DFT results

| Crystal | Symmetry | System | expt. | Functional | Remark | Cell volume per atom [Å³/atom] |
|---|---|---|---|---|---|---|
| NbMo3 | #63 | - | - | GGA-PBEsol | - | 15.8 |
| CdSiO3 | #167 | - | CdSiO3 (P21/c): volume 12.62 Å³/atom (293 K, diffraction) | GGA-PBEsol | - | 9.2 |
| PdNiSn6 | P-1 | - | - | HSE | - | 23.7 |
| K4CuBr5 | R3m | - | - | HSE | - | 43.7 |
| Pb3Mg2S3Se2 | #44 | - | - | r²SCAN | - | 24.4 |
| V3Se4 | #2 | +0.75% uniaxial strain along [001] | unstrained V3Se4 (C2/m): volume 18.24 Å³/atom (diffraction) | PET-OMat-S (machine-learned potential) | - | 18.1 |
| Bi2K2RbCs3 | #156 | - | - | GGA-PBEsol | - | 50.4 |
| CS2 | #60 | - | - | PET-OMat-S+D3(BJ) (machine-learned potential) | - | 26.1 |
| GaMn5 | #65 | -0.5% biaxial strain in the (001) plane | - | MACE-MPA-0 (machine-learned potential) | doubtful: it relaxed to a cell whose proportions differ from the given one's by over 8% | 11.8 |
| W2MoCo2Ni7 | C2/m | -1.5% biaxial strain in the (010) plane | - | EAM (force field) | - | 11.7 |
| HgSrKSb | #215 | - | - | DFT-LDA | - | 30.2 |
| rhombohedral AlBiO3 | - | +1.2% uniaxial strain along [11-20] | - | HSE | - | 11.2 |